First-principles data

Within r2SCAN+rVV10, the (123) surface of AgCuMgGeTe4 in I-4 (remark: may be polar) is found to have a surface energy per unit area of 0.5 J m⁻².
Within Boltzmann equation in PET-MAD, on a structure that the potential relaxed and DFT didn't, LaSiTe$_3$ in R$\bar{3}$ (temperature: 300) is found to have a Tr(κ$_L$)/3 at room temperature (BTE, ML interatomic potential) of 1.33 W m⁻¹ K⁻¹, a MLIP-BTE lattice thermal conductivity κ$_L$ in the best-conducting direction at room temperature of 1.80 W m⁻¹ K⁻¹, a LTC in the most thermally resistive direction at room temperature from the phonon Boltzmann equation with MLIP force constants of 0.39 W m⁻¹ K⁻¹, a κ$_L$,max/κ$_L$,min at room temperature (MLIP, BTE) of 4.65, an isotopically pure mean κ$_L$ at room temperature (MLIP, BTE) of 1.35 W m⁻¹ K⁻¹ and an average phonon linewidth-to-frequency ratio at room temperature from the Boltzmann transport equation with a machine-learned interatomic potential of 1.63 %.
Within r²SCAN, Y$_3$BiN$_2$ in P6$_3$/mmc is found to have a magnetic moment of 0.0 μB per atom.
Within r²SCAN, Sr$_4$V$_2$O$_4$(Se$_2$O$_5$)(SeO$_3$)$_4$ in Fdd2 is found to have a mass density of 4.22 g/cm³, a formation energy ΔE$_{cp}$ relative to the most competing phases of 0 meV per atom and a cohesive energy of 4.69 eV/atom.
Cu$_2$VTe$_2$ in I$\bar{4}$2d was studied in HSE06+D3, where its calculated band gap E$_g$ equals 1.2 eV.
Within Boltzmann equation in r2SCAN+rVV10, BiCuO$_2$ in P2$_1$/m is found to have an off-diagonal fraction κ$_{OD}$/κ$_L$ at room temperature (BTE, r2SCAN) of 3.69 %, a κ$_L$,max/κ$_L$,min at room temperature (r2SCAN, BTE) of 2.06, a smallest principal value of the lattice thermal conductivity tensor at room temperature from the Boltzmann transport equation with r²SCAN of 3.34 W m⁻¹ K⁻¹, a mean ratio of phonon line width to phonon frequency at room temperature (DFT-BTE, r2SCAN) of 3.17 % and an isotropically averaged lattice contribution to the thermal conductivity at room temperature (vdW-corrected r2SCAN) of 5.4 W m⁻¹ K⁻¹.
bismuth indate in Pna2$_1$ was studied in HSE06, where its average volume per atom equals 14 A^3/atom. In the lab, it shows a volume of 13.99 Å³/atom (diffraction).
Within Meep, on r2SCAN, InNb2O6 in P42/mnm is found to have a wire grid polarizer contrast ratio at 248 nm of 39.8 dB and a pass-axis transmittance of the wire grid at 248 nm of 43 %.
ordered Ge$_{0.75}$Si$_{0.25}$S$_2$ in P$\bar{4}$ was studied in r²SCAN, where its high-frequency dielectric constant ε$_∞$ (r2SCAN) equals 5.56.
TaNbMo$_2$C$_2$N$_2$ in P3m1 was studied in r²SCAN, where its unscreened plasma frequency ω$_p$ from the r²SCAN functional equals 2.77 eV, its line resistivity at 8 nm linewidth and 300 K (square cross-section, r2SCAN) equals 46.2 μΩ·cm, its r2SCAN electron-phonon resistivity at 77 K in the Ziman approximation equals 3.85 μΩ·cm, its τ$_{Drude}$ (300 K, r2SCAN) equals 14.1 fs, its temperature coefficient of the phonon-limited resistivity at room temperature in r2SCAN equals 0.454 % per K and its resistivity anisotropy ρ$_{max}$/ρ$_{min}$ (r2SCAN) equals 5.63.
NaCaLa6Al12Th8Si12O20 in R-3m was studied in r²SCAN, where its average volume per atom equals 18 A^3/atom.
Within AMSET, without screening, in r2SCAN with spin-orbit coupling, Cu$_2$CdP$_8$ in P2$_1$/c (temperature: 300, carriers: holes, doping: 19) is found to have a μ$_p$ at room temperature from AMSET of 42 cm2/V·s, a S (AMSET, p = 10¹⁹ cm⁻³, T = 300 K) of 350 μV/K and a maximum p-type power factor at room temperature from AMSET of 16.0 μW/(cm K²).